Computed values

formula, symmetry, theory, result, measured
Mg-Ti-In compound MgTi5In2, Amm2, r²SCAN, T_Curie 272 K; magnetic transition temperature (MFA) 463 K; paramagnetic Curie temperature θp 444 K; magnon bandwidth 406 meV, -
Fe3TeO8, P2, r²SCAN, T_Curie 349 K; magnetic transition temperature (MFA) 527 K; Dsw 342 meV Å²; micromagnetic exchange stiffness 4.4 pJ/m, -
Ag3ZrCl2F6, C2/m, r²SCAN, T_Curie 21 K; magnetic transition temperature (MFA) 34 K; paramagnetic Curie temperature θp 34 K; magnon bandwidth 49 meV, -
Sc-Fe-Cu compound Sc6Fe2Cu, Immm, r²SCAN, T_Curie 479 K; magnetic transition temperature (MFA) 905 K; paramagnetic Curie temperature θp 905 K; magnon bandwidth 381 meV, -
cesium silver calcium chloride (Cs3AgCa2Cl9), P-3m1, r²SCAN, T_Curie 31 K, -
Ni-Ir-Pd compound NiIr2Pd, R-3m, r²SCAN, T_Curie 110 K; magnetic transition temperature (MFA) 151 K; paramagnetic Curie temperature θp 151 K; magnon bandwidth 275 meV, -
yttrium zinc telluride (Y5Zn2Te2), Cmce, r²SCAN, T_Curie 25 K; magnetic transition temperature (MFA) 31 K; paramagnetic Curie temperature θp 31 K, -
Ta-Ni-Al compound Ta2Ni3Al, P6_3/mmc, r²SCAN, T_Curie 228 K; Dsw 534 meV Å²; micromagnetic exchange stiffness 6.4 pJ/m, -
Mo-Cr compound Mo3Cr, Fm-3m, r²SCAN, T_Curie 538 K; magnetic transition temperature (MFA) 555 K; paramagnetic Curie temperature θp 555 K; magnon bandwidth 299 meV, -
yttrium chromium molybdenum oxide (YCr2MoO6), R3, r²SCAN, T_Curie 154 K; magnetic transition temperature (MFA) 277 K; paramagnetic Curie temperature θp -278 K; magnon bandwidth 71 meV; Dsw 189 meV Å²; micromagnetic exchange stiffness 2.0 pJ/m, -
Zr-Fe-Zn compound Zr3Fe2Zn3, P-62m, r²SCAN, T_Curie 564 K; magnetic transition temperature (MFA) 917 K; paramagnetic Curie temperature θp 917 K, -
francium lithium europium iodide (Fr2LiEuI6), Fm-3m, r2SCAN+U, T_Curie 5.0 K; magnetic transition temperature (MFA) 7.2 K; paramagnetic Curie temperature θp 7.2 K; magnon bandwidth 0.89 meV, -
EuGa2(SeO3)4, P2/m, r2SCAN+U, T_Curie 0.17 K; magnetic transition temperature (MFA) 0.56 K; paramagnetic Curie temperature θp 0.56 K; magnon bandwidth 0.083 meV, -
filled skutterudite LaFe4As12, Im-3, r²SCAN, T_Curie 46 K; magnetic transition temperature (MFA) 51 K; paramagnetic Curie temperature θp 51 K, "Curie temperature 5.2 K (filled skutterudite, polycrystal, resistivity and magnetization)"
ZrTaRu2, Fm-3m, r²SCAN, T_Curie 60 K; magnetic transition temperature (MFA) 71 K; paramagnetic Curie temperature θp 71 K, -
zinc manganese niobium oxide (ZnMn3Nb2O9), P3c1, r²SCAN, T_Curie 78 K; magnetic transition temperature (MFA) 167 K; paramagnetic Curie temperature θp -198 K; magnon bandwidth 24 meV; Dsw 57 meV Å²; micromagnetic exchange stiffness 0.66 pJ/m, -
Y-Zn-Sn compound Y2ZnSn, P2_1/m, r²SCAN, T_Curie 77 K; magnetic transition temperature (MFA) 103 K; paramagnetic Curie temperature θp 103 K, -
Ti-Mn-Ru compound Ti4Mn3Ru, P4/mmm, r²SCAN, T_Curie 793 K; magnetic transition temperature (MFA) 1040 K; paramagnetic Curie temperature θp 1010 K; magnon bandwidth 581 meV, -
Ti-Co-Ir-Sn compound TiCoIrSn, F-43m, r²SCAN, T_Curie 174 K; magnetic transition temperature (MFA) 198 K; paramagnetic Curie temperature θp 198 K; magnon bandwidth 59 meV; Dsw 254 meV Å²; micromagnetic exchange stiffness 3.4 pJ/m, -
barium titanium phosphide (Ba3TiP3), Cmce, r²SCAN, T_Curie 31 K, -
Gd2Mo2O7, I41/a, r2SCAN+U, T_Curie 146 K, "Gd2Mo2O7 (pyrochlore, Fd-3m): Curie temperature 83 K"
silver copper rhodium oxide (AgCuRhO4), Imma, r²SCAN, T_Curie 161 K; Dsw 608 meV Å²; micromagnetic exchange stiffness 2.8 pJ/m, -
Sc-Fe-Cu compound Sc2FeCu, P4/mmm, r²SCAN, T_Curie 660 K; magnon bandwidth 630 meV; Dsw 934 meV Å²; micromagnetic exchange stiffness 7.0 pJ/m, -
Cr-Rh compound CrRh8, I4/mmm, r²SCAN, T_Curie 357 K; magnetic transition temperature (MFA) 414 K; paramagnetic Curie temperature θp 414 K; magnon bandwidth 117 meV, -
calcium tin ruthenium oxide (CaSnRuO6), P-31c, r²SCAN, T_Curie 178 K; Dsw 169 meV Å²; micromagnetic exchange stiffness 1.1 pJ/m, -
bismuth manganese oxide (BiMnO3), P2_1/c, r²SCAN, T_Curie 234 K; magnetic transition temperature (MFA) 349 K; paramagnetic Curie temperature θp 339 K; magnon bandwidth 90 meV; Dsw 104 meV Å²; micromagnetic exchange stiffness 2.7 pJ/m, BiMnO3 (monoclinic distorted perovskite): Curie-Weiss temperature 110 K (magnetic susceptibility); BiMnO3 (perovskite): Curie temperature 105 K (bulk)
nickel cobalt iron selenide (NiCo2FeSe6), R3, r²SCAN, T_Curie 71 K; magnetic transition temperature (MFA) 97 K; paramagnetic Curie temperature θp 49 K, -
barium calcium iron oxide (Ba2CaFeO6), Fm-3m, r²SCAN, T_Curie 151 K; magnetic transition temperature (MFA) 173 K; paramagnetic Curie temperature θp 173 K; magnon bandwidth 27 meV; Dsw 200 meV Å²; micromagnetic exchange stiffness 2.3 pJ/m, -
Ca-La-Mg-Zn compound CaLaMgZn, P4mm, r²SCAN, T_Curie 51 K; magnetic transition temperature (MFA) 86 K; paramagnetic Curie temperature θp 86 K, -
Hf-Mn-Pd compound Hf4MnPd, P4/mmm, r²SCAN, T_Curie 447 K; magnetic transition temperature (MFA) 568 K; paramagnetic Curie temperature θp 568 K; magnon bandwidth 120 meV, -
europium ruthenium hydride (Eu2RuH6), Fm-3m, r2SCAN+U, T_Curie 42 K; magnetic transition temperature (MFA) 52 K; paramagnetic Curie temperature θp 52 K; magnon bandwidth 5.8 meV; Dsw 13 meV Å²; micromagnetic exchange stiffness 0.68 pJ/m, "Curie temperature 28 K (for Eu, of the Eu moments), Curie-Weiss temperature 43 K (magnetic susceptibility)"
Ni-In compound Ni4In, I4/m, r²SCAN, T_Curie 145 K, -